Within HSE06@PBE, the (112̄0) surface of Cd₂SSe (R3m, no. 160) (4.3 Å film) is found to have an electron affinity (EA) of 3.7 eV.

The (110) surface of stannic sulfide (Pa3̄, no. 205) (6.8 Å film) was studied in HSE06, where its electron affinity (EA) equals 5.2 eV. Experimentally, SnS2 (P-3m1) has an electron affinity of 4.16 eV (single crystal, 300 K, slight surface contamination, possible band bending, XPS and IPES).

BeTa2 (I4/mcm) was studied in PBEsol, where its density of states N(E) averaged over approximately E_F ± 0.2 eV equals 0.699 states/eV per atom.

NbWMoS₆ (Cm, no. 8) was studied in MACE-MPA-0 (machine-learned potential) (remark: doubtful: it includes the strain energy of another functional's geometry), where its enthalpy of formation equals -0.9 eV per atom.

The neutral H interstitial in HfZr₃O₈ (I4̄2m, no. 121) (24-atom cell, from the pure elements) was studied in LDA, where its defect formation enthalpy ΔH_f equals 2.5 eV.

Within HSEsol, the (11-20) surface of SnSi3 (P3m1) (4.0 Å film, hydrogen-capped) is found to have an ionization potential (IP) of 5.9 eV.

The (101̄0) surface of alpha-calcium digermanide (3.5 Å film) was studied in SevenNet-0 (machine-learned potential), where its E_surf equals 0.6 J/m2.

Within r2SCAN, the neutral Cu interstitial in MnHfO₃ (R3c, no. 161) (40-atom cell) is found to have a cell spin magnetic moment of 1 μB and a maximum local spin moment of 3.941 μB.

Within SevenNet-0 (machine-learned potential), the (010) surface of Ru₄CoNiAl₆ (Cmmm, no. 65) (6.2 Å film) is found to have an E_surf of 2.1 J/m2.

The (110) surface of zinc-blende GaSb (F-43m) (12.8 Å film) was studied in LDA, where its E_surf equals 0.6 J/m2.

NaIn (Pm-3m) was studied in LDA, where its density of states N(E) averaged over approximately E_F ± 0.2 eV equals 0.522 states/eV per atom and its mean magnitude of the group velocity on the Fermi surface equals 10.71 10⁵ m/s.

Within PBEsol, the (112̄0) surface of Al₂PAs (P3m1, no. 156) (7.9 Å film) is found to have a mean nearest-neighbour (NN) spacing of 2.361 angstrom, a vertical distance between the film's topmost and bottommost nuclei of 6.535 angstrom and a closest atom–atom distance of 2.312 angstrom.

A (111) film of Sc3Al (about 10 Å thick, with Ni for the outermost Sc) was studied in PBEsol, where its mean nearest-neighbour (NN) spacing equals 2.511 angstrom, its thickness d from the bottommost to the topmost atom equals 7.125 angstrom and its shortest interatomic distance between a substituted site and the remainder of the film equals 2.421 angstrom.

Within PBEsol, a substitutional Si impurity at the Sb site (site 3 of 3) in In₄Al₂As₃Sb₃ (P3m1, no. 156) (1 in 9) is found to have a calculated energy gap between occupied and unoccupied states of 0.000 eV.

A substitutional S impurity at the Cl site (next to 1 Mg and 2 Zn) in a sheet of Mg₂ZnCl₆ (1 in 18) was studied in HSE06@PBE, where its calculated width of the largest electronic gap close to E_F equals 3.608 eV, its calculated energy gap between occupied and unoccupied states equals 1.875 eV, its cell spin magnetic moment equals 1 μB and its maximum local spin moment equals 0.399 μB.

A substitutional Sb impurity at the Sn site in Cd₃SnTe₄ (P4/mmm, no. 123) (1 in 4) was studied in r2SCAN, where its lattice parameter a equals 4.345 angstrom, its c lattice constant equals 12.32 angstrom and its relative variation of the volume per atom equals 0.063 %.

The (0001) surface of 2H-metallic silver (11.8 Å film) was studied in PBE, where its calculated bandgap energy equals 0.0 eV. When bulk Ag (Fm-3m) is measured, the band gap is 0 eV (a metal, no gap).

Within PBE, the (101̄0) surface of HfTa₂C₃ (P3̄m1, no. 164) (11.1 Å film) is found to have a mean nearest-neighbour (NN) spacing of 2.126 angstrom, a vertical distance between the film's topmost and bottommost nuclei of 9.872 angstrom and a closest atom–atom distance of 1.998 angstrom.

Te at a substitutional site in rhombohedral elemental antimony (R3̄m, no. 166) (1 in 32) was studied in rSCAN, where its density of states N(E) averaged over approximately E_F ± 0.4 eV equals 0.222 states/eV per atom.

Within LAK, a substitutional N impurity at the O site (site 4 of 6) in SbTiNbO₆ (P1̄, no. 2) (8.33% N) is found to have a calculated width of the largest electronic gap close to E_F of 1.294 eV and a calculated energy gap between occupied and unoccupied states of 1.294 eV.

CdHgZnTe3 (Imm2) was studied in PBEsol (remark: doubtful: the gap is so narrow that the bands may be inverted), where its effective mass of electrons equals 0.03 m_0.

Ti₂AuCuSi₄ (P4̄m2, no. 115) was studied in PBE, where its density of states N(E) averaged over approximately E_F ± 0.4 eV equals 0.446 states/eV per atom.

Within PBEsol, the (010) surface of YNiC₂ (Amm2, no. 38) (4.5 Å film) is found to have a WF of 4.2 eV.

Within r2SCAN, the (110) surface of PtGa4 (Ccce) (10.1 Å film) is found to have a density of states N(E) averaged over approximately E_F ± 0.2 eV of 0.324 states/eV per atom.